How well do first-principles methods describe BaBiO2Cl (Cmcm)?

### Band gap
| source | value | notes |
|---|---|---|
| r2SCAN meta-GGA | 3.70 eV | calculated |
| GW (G0W0@r²SCAN) | 5.02 eV | calculated |
| WC | 3.23 eV | calculated |
| PBE0@PBE | 5.22 eV | calculated |
| HSE06 hybrid DFT | 4.35 eV | calculated |
| QSGW | 6.10 eV | calculated |
| HSE03 | 4.19 eV | calculated |
| DFT (PBEsol) | 3.22 eV | calculated |
| revPBE | 3.19 eV | calculated |
| HSE06 with spin-orbit coupling | 4.08 eV | calculated |
| HSEsol | 4.33 eV | calculated |
| DFT-LDA | 3.26 eV | calculated |
| DFT (PBE) | 3.38 eV | calculated |
| MVS | 4.06 eV | calculated |
| measured | 3.71 eV | powder, UV-vis diffuse reflectance |